DFT results

Ca3GaN3 in P4/mmm, No. 123 | PET-MAD-S 1.6 (machine-learned potential) (remark: without LO-TO splitting) | top zone-centre optical mode: 843 cm⁻¹
H2AlCl5 in P1, No. 1 | r²SCAN+D3(BJ) (remark: doubtful: the cells may differ in a second way, such as a distortion that only some of them made, so their differences needn't come from the stated change; without LO-TO splitting) | top zone-centre optical mode: 2817 cm⁻¹
Bi2O3 in P-421c | DFT-r2SCAN (remark: without LO-TO splitting) | top zone-centre optical mode: 634 cm⁻¹
NiCuSb2 in P-3m1, No. 164, (11-20) in-plane biaxial strain of +2%, no out-of-plane cell relaxation | CHGNet 0.3.0 (machine-learned potential) (remark: without LO-TO splitting) | top zone-centre optical mode: 154 cm⁻¹
YAl in Cmcm | PET-OMat-S (machine-learned potential) (remark: without LO-TO splitting) | top zone-centre optical mode: 321 cm⁻¹
ZrTaNb4N6 in P-6m2, No. 187 | PET-MAD-S 1.6 (machine-learned potential) (remark: without LO-TO splitting) | top zone-centre optical mode: 677 cm⁻¹
Sc2In2Al3N7 in R3m, No. 160 | DFT-PBEsol (remark: without LO-TO splitting) | top zone-centre optical mode: 709 cm⁻¹
YCo2Ge2 in I4/mmm, No. 139, +3% (001) biaxial strain | DFT-PBEsol (remark: without LO-TO splitting) | top zone-centre optical mode: 288 cm⁻¹
SbGaSe2Te in Cm, No. 8 | r²SCAN+D3(BJ) (remark: without LO-TO splitting) | top zone-centre optical mode: 218 cm⁻¹
MgZrCu4 in F-43m, No. 216 | EAM (force field) (remark: without LO-TO splitting) | top zone-centre optical mode: 328 cm⁻¹
hexagonal diamond Si in P63/mmc, No. 194, +1% (11-20) biaxial strain | SCC-DFTB (tight binding) (remark: without LO-TO splitting) | top zone-centre optical mode: 505 cm⁻¹; vs experiment: unstrained Si (4-layer polytype, P63/mmc): highest zone-centre phonon 516 cm⁻¹ (powder, Raman at room temperature)
Sc3Zr in Pmm2, No. 25 | DFT-PBEsol (remark: without LO-TO splitting) | top zone-centre optical mode: 215 cm⁻¹
SeOF2 in P21/m | HSE06+D3 (remark: without LO-TO splitting) | top zone-centre optical mode: 1049 cm⁻¹
LaSn2 in P-3m1, No. 164, in the SrSn2 lattice | SG4 (remark: without LO-TO splitting) | top zone-centre optical mode: 133 cm⁻¹
InSnCrF6 in P3, No. 143 | r²SCAN+rVV10 (remark: doubtful; without LO-TO splitting) | top zone-centre optical mode: 543 cm⁻¹
triclinic CaGe2O5 | DFT-PBEsol (remark: without LO-TO splitting) | top zone-centre optical mode: 840 cm⁻¹
TiNbMoCu in F-43m, No. 216, +0.5% (001) biaxial strain | DFT-PBEsol (remark: without LO-TO splitting) | top zone-centre optical mode: 237 cm⁻¹
LaMn2AlGaB in P4mm, No. 99 | SevenNet-0 (machine-learned potential) (remark: without LO-TO splitting) | top zone-centre optical mode: 595 cm⁻¹
Pd5Hg in Cmmm, No. 65, in the Pd5Zn lattice | DFT-PBEsol (remark: without LO-TO splitting) | top zone-centre optical mode: 242 cm⁻¹
MgZnPbSnS4 in P2/m, No. 10 | CHGNet 0.3.0 (machine-learned potential) (remark: without LO-TO splitting) | top zone-centre optical mode: 268 cm⁻¹
ZrRhPtPd in Pmmm, No. 47 | DFT-PBEsol (remark: without LO-TO splitting) | top zone-centre optical mode: 209 cm⁻¹
Ga4P3Bi in P-43m, No. 215 | DFT-PBEsol (remark: without LO-TO splitting) | top zone-centre optical mode: 324 cm⁻¹
antiperovskite La3InO in Pm-3m, No. 221, +2.25% [110] uniaxial strain, lateral dimensions fixed | DFT-HSE06 (remark: without LO-TO splitting) | top zone-centre optical mode: 331 cm⁻¹
TiCu2Al3 in Pm | DFT-PBEsol (remark: without LO-TO splitting) | top zone-centre optical mode: 416 cm⁻¹
ordered In0.5Ga0.5P0.25As0.75 in R3m, No. 160, +3% (10-10) biaxial strain | DFT-r2SCAN (remark: without LO-TO splitting) | top zone-centre optical mode: 310 cm⁻¹
SrLa2SnO6 in R-3, No. 148, -3% uniaxial deformation along [11-20] | DFT-r2SCAN (remark: without LO-TO splitting) | top zone-centre optical mode: 638 cm⁻¹
ScNbO4 in C2/c, No. 15 | DFT-PBEsol (remark: without LO-TO splitting) | top zone-centre optical mode: 794 cm⁻¹
TiNi2Pb in Fm-3m, No. 225 | DFT-HSE06 (remark: without LO-TO splitting) | top zone-centre optical mode: 200 cm⁻¹
cubic CaF2, +1% (110) biaxial strain | DFT-PBEsol (remark: without LO-TO splitting) | top zone-centre optical mode: 317 cm⁻¹; vs experiment: unstrained CaF2 (fluorite, Fm-3m): highest zone-centre phonon 323 cm⁻¹ (single crystal, 300 K, Raman spectroscopy)
ordered BeS0.5Se0.5 in I-42d, No. 122, -0.8% uniaxial deformation along [100] | DFT-PBEsol (remark: without LO-TO splitting) | top zone-centre optical mode: 639 cm⁻¹
Ag2SiS3 in Cc, -2% uniaxial strain along [010] | DFT-PBEsol (remark: without LO-TO splitting) | top zone-centre optical mode: 564 cm⁻¹
LaIrGe in P4/nmm, No. 129 | DFT-PBEsol (remark: without LO-TO splitting) | top zone-centre optical mode: 219 cm⁻¹